Computed values

At the DFT (PBE) level, SnSi3Ge4 [P3m1] (+3.6% biaxial strain in the (0001) plane) shows a V/N of 25 Å³ per atom.
According to DFT (PBEsol), a 2D sheet of GeSb2Te4 (on the lattice of SnSb2Te4) has a CBM depth below vacuum of 4.4 eV.
At the DFT (r2SCAN) level, In4Al2P5Sb [Cm] shows a conduction-band effective mass of 0.12 m_0.
According to AM05, SrMgH4 [P4/mmm] has a V/N of 12 Å³ per atom.
According to PW91, SiGe [Pmma] (-1.2% biaxial strain in the (100) plane) (remark: without LO-TO splitting) has a top zone-centre optical mode of 471 1/cm. In the lab, Si0.5Ge0.5 (diamond-type random alloy, Fd-3m) shows a highest zone-centre phonon of 490 cm⁻¹ (film, 300 K, Raman scattering).
According to rVV10, La2SbF2Cl [P4mm] (on the lattice of La2AsF2Cl) has a calculated band gap Eg of 0.0 eV.
According to HSE03, SbInNi2O6 [R3] (+2% biaxial strain in the (0001) plane) has a calculated direct band gap of 2.377 eV and a largest single-site spin moment (m_max) of 1.690 μ_B. Experiment gives unstrained SbInNi2O6 (trigonal corundum-related Ni3TeO6 type, R3) an ordered moment of 1.89 μB (for Ni, 1.7 K, neutron powder diffraction).
At the DFT (PBEsol) level, GeO2 [C2221] (+2% biaxial strain in the (001) plane, other dimensions held) shows an energy relative to the unstrained structure of 1.867 meV per atom and a mean in-plane stress (negative in compression) of 1.252 GPa.
According to DFT (PBEsol), Al3GaP4 [Cm] (+3.6% uniaxial strain along [010], other dimensions held) has an energy relative to the unstrained structure of 11.91 meV per atom and a uniaxial tensile stress (negative in compression) of 5.130 GPa.
At the PBE+U level, ilmenite NiTiO3 [R-3] (-1.2% uniaxial strain along [1-100]) shows a net spin moment of 0.4 μ_B/atom. When unstrained NiTiO3 (R-3) is measured, the saturation moment per atom is 0.446 μB (in a saturating field, 1.5 K, pulsed-field magnetisation).
According to DFT (PBE), ZrWO5 [I4mm] (remark: doubtful) has an enthalpy of formation of -2.6 eV per atom.
According to vdW-DF2, AuIn4 [Ccce] (-2% biaxial strain in the (010) plane) has a D(E) averaged from about 0.2 eV below to about 0.2 eV above EF of 0.508 states/eV per atom and a mean in-plane stress (negative in compression) of -0.784 GPa.
According to DFT (PBE), CsTlOs4O12 [I-4m2] has a D(E) averaged from about 0.4 eV below to about 0.4 eV above EF of 0.542 states/eV per atom.
According to spline MEAM (force field), open-framework Si (Si24) has a bulk modulus K of 109 GPa. As measured, it has a bulk modulus of 91 GPa (powder, synchrotron X-ray diffraction in a diamond anvil cell).
According to revPBE, Zr3Ag [Pm-3m] (-1% biaxial strain in the (001) plane) has a calculated band gap Eg of 0.0 eV.
According to DFT (PBE), a 2D sheet of HfZrS4 (+3% uniaxial strain in its plane, at right angles to a shortest lattice vector, other dimensions held) has a directional harmonic mean hole mass ⟨1/mh*⟩⁻¹ of 0.264 m_0, an energy relative to the unstrained structure of 7.859 meV per atom and a uniaxial membrane stress (negative in compression) of 2.167 N/m.
According to PET-OMAD-S (machine-learned potential), Zr4AgCu [C2/m] (+0.75% uniaxial strain along [010]) has a V/N of 20 Å³ per atom.
At the MACE-MPA-0 (machine-learned potential) level, W2MoSi6 [Fmmm] (-0.75% uniaxial strain along [001]) shows a V/N of 13 Å³ per atom.
At the DFT (PBE) level, SrCaCr2O4 [I4/mmm] (remark: not the ground state) shows a D(E) averaged from about 0.2 eV below to about 0.2 eV above EF of 0.742 states/eV per atom and a spin polarization near the Fermi level of 75.45 %.
According to PBEsol+U, K2AuCuO4 [Amm2] has a conduction-band effective mass of 1.37 m_0.
According to DFT (r2SCAN), TiSiC2 [Cm] (remark: doubtful) has a conduction-band effective mass of 4.81 m_0.
At the DFT (PBEsol) level, Si2CN4 [Aea2] (-1.2% biaxial strain in the (001) plane) shows a V/N of 13 Å³ per atom.
At the DFT (PBE) level, InGaO3 [Cm] (-3% biaxial strain in the (100) plane) shows a V/N of 12 Å³ per atom. Measurements on unstrained InGaO3 (P63/mmc) find a volume of 11.42 Å³/atom (diffraction).
According to DFT (PBE), RbVF3 [Pm-3m] has a shear modulus (VRH average) of 34.76 GPa, a Hill-averaged Young's modulus of 89.03 GPa, a largest single-site spin moment (m_max) of 2.546 μ_B, a Hill-averaged Poisson ratio of 0.281, a longitudinal wave velocity of the polycrystalline aggregate of 5.181 km s⁻¹ and a polycrystalline transverse sound velocity of 2.860 km s⁻¹.